Compound  Space group  System  Theory  Remark  Result  experiment
hexagonal ReNbS₄  No. 187  pressure: 6 GPa  MS2  -  density of states within about 0.2 eV of the Fermi level 0.687 states/eV per atom  -
CoNi3Si4  Pm  -  PBEsol  -  density of states within about 0.2 eV of the Fermi level 0.293 states/eV per atom  -
monoclinic NiPt₂PdSi₄  No. 6  +4.5% shear deformation between [001] and [100]  PBEsol  -  density of states within about 0.2 eV of the Fermi level 0.269 states/eV per atom; energy relative to the unstrained cell 9.946 meV/atom; shear stress 5.048 GPa  -
tetragonal ordered Hf₀.₆Zr₀.₄N  No. 139  -  PBEsol  -  density of states within about 0.2 eV of the Fermi level 0.310 states/eV per atom; shear modulus (Hill average) 164.7 GPa; Young's modulus (Hill average) 413.8 GPa; elastic constant C11 484.0 GPa; elastic constant C12 253.6 GPa; elastic constant C13 115.3 GPa  -
monoclinic Sn₄Ni₃  No. 12  ε_[010] = +0.5%, uniaxial  LDA  -  density of states within about 0.2 eV of the Fermi level 0.457 states/eV per atom  -
orthorhombic AgAu₂Sb  No. 38  -  r²SCAN  doubtful  density of states within about 0.2 eV of the Fermi level 0.292 states/eV per atom  -
AuPdCo2Ge4  Pm  -  PBEsol  -  density of states within about 0.2 eV of the Fermi level 0.443 states/eV per atom  -
trigonal AlNbN₂  No. 156  keeping the NbVN₂ lattice  LDA  -  density of states within about 0.2 eV of the Fermi level 0.512 states/eV per atom; mean Fermi velocity 2.904 10⁵ m/s  -
Ni2InBi  P4mm  -  PBE  -  density of states within about 0.2 eV of the Fermi level 0.435 states/eV per atom; mean Fermi velocity 5.164 10⁵ m/s  -
beta-MoB  Cmcm  -  rSCAN  -  density of states within about 0.2 eV of the Fermi level 0.422 states/eV per atom; mean Fermi velocity 6.060 10⁵ m/s  -
trigonal NiCoTiSi₆  No. 156  pressure: 7.5 GPa  PBE  -  density of states within about 0.2 eV of the Fermi level 0.250 states/eV per atom  -
VNbCN  R3m  -0.8% biaxial strain in the (0001) plane  PBE+D2  -  density of states within about 0.2 eV of the Fermi level 0.428 states/eV per atom; mean Fermi velocity 4.594 10⁵ m/s  -
tetragonal Ag₂SrSi₂  No. 139  pressure: 2 GPa  PBEsol  -  density of states within about 0.2 eV of the Fermi level 0.289 states/eV per atom  -
orthorhombic ordered Hf₀.₅Ti₀.₅Si  No. 26  ε_[100] = -1.2%, uniaxial  optB88-vdW  -  density of states within about 0.2 eV of the Fermi level 0.288 states/eV per atom  -
WTe₂  -  isolated sheet, biaxial strain ε∥ = -1.5%  r²SCAN  -  density of states within about 0.2 eV of the Fermi level 0.133 states/eV per atom; energy relative to the unstrained cell 7.513 meV/atom; mean in-plane stress, positive in tension -2.241 N/m  -
rutile MnO₂  -  uniaxial strain ∥ [110]: +2.25%, transverse dimensions constant  PBEsol  -  density of states within about 0.2 eV of the Fermi level 0.247 states/eV per atom; largest spin moment on one atom 2.196 μB; uniaxial stress, positive in tension 10.74 GPa  unstrained MnO2 (rutile, P42/mnm): ordered moment = 2.34 μB (for Mn, neutron scattering)
ScGa2AlO6  P4/mmm  at 9 GPa  PBEsol  -  density of states within about 0.2 eV of the Fermi level 0.548 states/eV per atom  -
bcc Fe  -  -  PBEsol  -  density of states within about 0.2 eV of the Fermi level 0.948 states/eV per atom; mean Fermi velocity 4.143 10⁵ m/s; spin polarisation near the Fermi level 45.17 %; shear modulus (Hill average) 103.1 GPa; Young's modulus (Hill average) 268.8 GPa; elastic constant C11 330.1 GPa  shear modulus = 81.6 GPa (293 K), Young's modulus = 210 GPa (99% Fe), C11 = 228 GPa (single crystal, 298 K, adiabatic)
monoclinic PbMgLi₄O₄  No. 12  -  PBE+D3(BJ)  -  density of states within about 0.2 eV of the Fermi level 0.126 states/eV per atom  -
HfTiGe2  Cmmm  -  MS2  -  density of states within about 0.2 eV of the Fermi level 0.432 states/eV per atom  -
B2 IrAl  Pm-3m  -  WC  doubtful  density of states within about 0.2 eV of the Fermi level 0.290 states/eV per atom  -
hexagonal NbMoSe₄  No. 187  pressure: 2 GPa  PBE+rVV10L  -  density of states within about 0.2 eV of the Fermi level 0.451 states/eV per atom  -
monoclinic Nb₂CN  No. 12  -  PBE  -  density of states within about 0.2 eV of the Fermi level 0.366 states/eV per atom  -
orthorhombic Hf₄CN₃  No. 65  keeping the Ti₄CN₃ lattice  TPSS  -  density of states within about 0.2 eV of the Fermi level 0.203 states/eV per atom  -
rhombohedral Cd₂AsCl  No. 166  pressure: 4 GPa  WC  -  density of states within about 0.2 eV of the Fermi level 0.206 states/eV per atom; mean Fermi velocity 6.076 10⁵ m/s  -
hexagonal SnRh  No. 194  -  PBE  -  density of states within about 0.2 eV of the Fermi level 0.374 states/eV per atom; mean Fermi velocity 7.701 10⁵ m/s  -
NbTaP2  P-6m2  -  PBE  doubtful  density of states within about 0.2 eV of the Fermi level 0.175 states/eV per atom  -
orthorhombic Ag₄Pt  No. 71  -  r²SCAN  -  density of states within about 0.2 eV of the Fermi level 0.294 states/eV per atom  -
cubic Ni₂LaCaS₆  No. 225  -  revPBE  -  density of states within about 0.2 eV of the Fermi level 0.624 states/eV per atom  -
Ga3PSb2  I4/mmm  -  LDA  -  density of states within about 0.2 eV of the Fermi level 0.485 states/eV per atom  -
orthorhombic Ni₂Pd  No. 71  -  PBEsol  -  density of states within about 0.2 eV of the Fermi level 1.608 states/eV per atom; mean Fermi velocity 2.478 10⁵ m/s; spin polarisation near the Fermi level -80.77 %; largest spin moment on one atom 0.724 μB; Drude plasma energy (mean over directions) 6.678 eV; resistivity times mean free path, ρλ (mean over directions) 4.582 10⁻¹⁶ Ω m²  -
tetragonal ZnCu₂Ni  No. 123  pressure: 6 GPa  PBEsol  -  density of states within about 0.2 eV of the Fermi level 0.271 states/eV per atom; mean Fermi velocity 6.487 10⁵ m/s; Drude plasma energy (mean over directions) 6.009 eV; Drude plasma energy (in the basal plane) 6.623 eV; Drude plasma energy (along c) 4.537 eV; resistivity times mean free path, ρλ (mean over directions) 11.04 10⁻¹⁶ Ω m²  -